{"compound": "BN", "space_group": "P-6m2", "system": "at 4.5 GPa", "method": "HSE12", "calculated band gap Eg [eV]": 6.02, "measured": "BN (P-6m2) at ambient pressure: optical gap 6.04 eV (deep-UV cryogenic micro-photoluminescence of the exciton)"}
{"compound": "Sc3AsSe3Te3", "space_group": "#160", "method": "DD-r2SCANH", "calculated band gap Eg [eV]": 0.67}
{"compound": "VB4", "space_group": "#71", "method": "GGA-PBEsol", "calculated band gap Eg [eV]": 0.00}
{"compound": "2H-NbSe2", "system": "biaxially strained by +1.5% in the (0001) plane", "method": "HISS", "calculated band gap Eg [eV]": 0.00, "measured": "unstrained NbSe2 (P63/mmc): band gap 0 eV (a metal, no gap)"}
{"compound": "InGaAl4Sb6", "space_group": "#156", "method": "HSE", "calculated band gap Eg [eV]": 0.78}
{"compound": "C2HgN2S2", "space_group": "#12", "method": "DD-RSH-CAM", "calculated band gap Eg [eV]": 4.77}
{"compound": "ordered AlP0.8As0.2", "space_group": "#119", "system": "at a pressure of 1 GPa", "method": "DD-RSH-CAM", "calculated band gap Eg [eV]": 2.36}
{"compound": "TaWMoSi6", "space_group": "#42", "method": "HSE", "calculated band gap Eg [eV]": 0.00}
{"compound": "NbMo2Se2Te4", "space_group": "#156", "system": "biaxially strained by -4.5% in the (0001) plane", "method": "rVV10", "calculated band gap Eg [eV]": 0.00}
{"compound": "ClF", "space_group": "#14", "method": "B1WC", "calculated band gap Eg [eV]": 3.67}
{"compound": "ordered Ge0.25Si0.75C", "space_group": "#115", "system": "+3% [001] uniaxial strain", "method": "HSE", "calculated band gap Eg [eV]": 2.07}
{"compound": "TiMo2Si2C5", "space_group": "#160", "system": "biaxially strained by +2% in the (0001) plane", "method": "GGA-PBEsol", "calculated band gap Eg [eV]": 0.00}
{"compound": "LaYSeS", "space_group": "#160", "method": "HSE", "calculated band gap Eg [eV]": 0.00}
{"compound": "Mg6AgGa", "space_group": "I4/mmm", "method": "HSEsol", "calculated band gap Eg [eV]": 0.00}
{"compound": "BaCaNb2O6", "space_group": "#225", "system": "at a pressure of 7.5 GPa", "method": "HSE", "calculated band gap Eg [eV]": 0.00}
{"compound": "α-CdSO4", "space_group": "#31", "system": "at a pressure of 4 GPa", "method": "r2SCAN+rVV10", "calculated band gap Eg [eV]": 4.15}
{"compound": "MgCd2Se3", "space_group": "Cc", "method": "HSE", "calculated band gap Eg [eV]": 2.19}
{"compound": "Cs2H2FBr3", "space_group": "#42", "system": "keeping the Cs2H2FCl3 lattice", "method": "optB88-vdW", "calculated band gap Eg [eV]": 4.26}
{"compound": "KNaGe2H6", "space_group": "Pm", "method": "SCAN0", "calculated band gap Eg [eV]": 3.78}
{"compound": "GeSi2", "space_group": "#74", "system": "biaxially strained by -2% in the (001) plane", "method": "HSE", "calculated band gap Eg [eV]": 0.81}
{"compound": "In3GaAsSb3", "space_group": "#6", "method": "optB88-vdW", "calculated band gap Eg [eV]": 0.00}
{"compound": "CuCN2", "space_group": "#14", "method": "HSE12", "calculated band gap Eg [eV]": 0.00}
{"compound": "Li2CrOCl5", "space_group": "Cm", "method": "HSE", "calculated band gap Eg [eV]": 2.63}
{"compound": "CN", "space_group": "#58", "method": "optB88-vdW", "calculated band gap Eg [eV]": 3.89}
{"compound": "As4Se4Br3Cl", "space_group": "#8", "method": "HSE06+D3(BJ)", "calculated band gap Eg [eV]": 1.57}
{"compound": "MnNi3Ga2", "space_group": "#164", "system": "biaxially strained by +0.75% in the (0001) plane", "method": "HSE", "calculated band gap Eg [eV]": 0.00}
{"compound": "Mo2CSi", "space_group": "#25", "method": "HSE12+SOC", "calculated band gap Eg [eV]": 0.00}
{"compound": "AuAg", "space_group": "C2/m", "method": "HSEsol", "calculated band gap Eg [eV]": 0.00}
{"compound": "La2IrNi", "space_group": "#160", "method": "r2SCAN+rVV10", "calculated band gap Eg [eV]": 0.00}
{"compound": "Ti3Te2Se", "space_group": "#155", "method": "LDA", "calculated band gap Eg [eV]": 0.00}
{"compound": "HfGeN2O", "space_group": "#107", "system": "keeping the HfZrN2O lattice", "method": "GGA-PBEsol", "calculated band gap Eg [eV]": 0.00}
{"compound": "cubic MgO2", "system": "-1.5% [001] uniaxial strain", "method": "DD-r2SCANH", "calculated band gap Eg [eV]": 8.97, "measured": "MgO2 (Pa-3): optical gap 4.41 eV (nanostructure, UV-Vis absorption)"}